* double perovskite Cs$_2$NaFeCl$_6$: RPBE spin magnetic moment μ$_S$ on the iron atom 3.91 μB; vs expt.: ordered moment = 3.4 μB (for Fe, 1.5 K, neutron powder diffraction)